Simulation summary

* TiO2-II [Pbcn], +1.5% biaxial strain in the (010) plane: Buckingham (force field) cell volume per atom 10.2 A^3/atom [measured: unstrained TiO2 (P42/mnm): volume = 10.38 Å³/atom (diffraction)]